DFT results

Formula; Space group; experimental value; Method; Remark; Enthalpy of formation [eV atom⁻¹]
ZrPbSe3; P4mm; -; MACE-MPA-0 (machine-learned potential); -; -0.9
InGa5P6; P3m1; -; r²SCAN; -; -0.5
Ru4GeC3; R3m; -; SevenNet-l3i5 (machine-learned potential); -; 0.4
W3MoS4Te4; Pm; -; r2SCAN+D3(BJ); -; -0.5
NbHfSr2O6; P4/mmm; -; GGA-PBEsol; -; -3.1
Ni3TeO6; R3; formation enthalpy -1265 kJ/mol, or -1.311 eV/atom (powder, 298 K, transpiration vapour pressure); GGA-PBE; "not the ground state; doubtful: it includes the strain energy of another functional's geometry"; -0.7
MoWTa; P3m1; -; GGA-PBEsol; doubtful: it includes the strain energy of another functional's geometry; 0.3
GeSiCSn; P3m1; -; rev-vdW-DF2; -; 0.2
Sc2CaGe2; P4mm; -; GGA-PBE; -; -0.4
Mg3Li2As2Te; P4/mmm; -; GGA-PBEsol; doubtful: it includes the strain energy of another functional's geometry; -0.6
Pt3Pd3Si2; Pmmm; -; r2SCAN+rVV10; doubtful: it includes the strain energy of another functional's geometry; -0.4
InScSe3; Cm; -; GGA-PBEsol; -; -1.1
Au2Li; Cmmm; -; GGA-PBEsol; -; -0.3
ordered Ta0.75Nb0.25N; Pmm2; -; SCAN; doubtful: it includes the strain energy of another functional's geometry; -1.3
Sn2NiCu3Ag2; Pm; -; WC; doubtful: it includes the strain energy of another functional's geometry; 0.1
CdCu2O4; I41/amd; -; LDA; doubtful; -0.9
AlIn2AsSb2; P3m1; -; r2SCAN+D3(BJ); -; -0.3
NiMoSi; F-43m; -; rev-vdW-DF2; doubtful: it includes the strain energy of another functional's geometry; 0.0
TaReAl10; P312; -; SCAN; doubtful: it includes the strain energy of another functional's geometry; -0.2
AuO2; Cmcm; -; r2SCAN+rVV10; doubtful: it includes the strain energy of another functional's geometry; 0.2
Sb2AsPF; C2/m; -; PBE+D3(BJ); -; -0.5
InBP2; R3; -; r2SCAN+D3(BJ); doubtful: it includes the strain energy of another functional's geometry; 0.2
ordered Ge0.125Si0.875; P-43m; -; GGA-PBE; -; 0.0
ordered Ta0.5Nb0.5O2; Cmmm; -; GGA-PBE; -; -2.6